TmCd₃ (space group Pm3̄m, cubic) by DFT (PBEsol) → near-Fermi-level density of states (DOS, window half-width ≈ 0.4 eV) 2.397 states/eV per atom, spin polarization near E_F -74.09 %, maximum local spin moment 1.276 Bohr magnetons
HfTiFe₃As₂ (space group R3m, rhombohedral), 2 + 2 superlattice by DFT (r2SCAN) (remark: doubtful) → electron band mass 7.84 m0
KNaNb2O6 (space group P4mm), 1 + 1 superlattice by MACE-MPA-0 (machine-learned potential) → atomic volume 13.4 Å³ per atom
Hf₃GeN (space group Cmcm, orthorhombic) by DFT (r2SCAN) → near-Fermi-level density of states (DOS, window half-width ≈ 0.4 eV) 0.382 states/eV per atom
Ge4N4SO (space group Cm) by DFT (PBEsol) → electron band mass 0.28 m0
NaCaCl₃ (space group R3c, rhombohedral) by MN12-SX → theoretical bandgap 6.32 eV
A15 Mo3Si (space group Pm-3n) by mBEEF → atomic volume 14.3 Å³ per atom [experiment: volume 14.58 Å³/atom (diffraction)]
SrCaAgMg (space group P1̄, triclinic), 2 + 2 superlattice by DFT (PBEsol) → formation energy -0.15 eV atom⁻¹
CoNi₄Ir₇ (space group Cmmm, orthorhombic) by DFT (PBEsol) → atomic volume 12.6 Å³ per atom
GaTeSiAs, nanosheet, two layers, turned 180°, Te over Si by HSE12 → theoretical bandgap 1.60 eV
A15 Nb₃Ge by MS-B86bl → formation energy -0.34 eV atom⁻¹
NiPdAl (space group P4/nbm, tetragonal), 2 + 2 superlattice by HSE12s → near-Fermi-level density of states (DOS, window half-width ≈ 0.4 eV) 0.315 states/eV per atom
Sn₃Ge₃S₂Se₂Te₂ (space group Pmm2, orthorhombic), 1 + 1 superlattice by DFT (r2SCAN) → atomic volume 26.6 Å³ per atom
ScSF (space group P4/nmm, tetragonal) by WC → orientationally averaged effective hole mass (harmonic average) 0.501 m0
Mg₃ZnS₂Te₂ (space group Pmm2, orthorhombic) by PET-MAD-S 1.6 (machine-learned potential) → formation energy -1.18 eV atom⁻¹
MnPtNi₂ (space group I4̄m2, tetragonal) by SevenNet-0 (machine-learned potential) (remark: not the ground state) → formation energy -0.19 eV atom⁻¹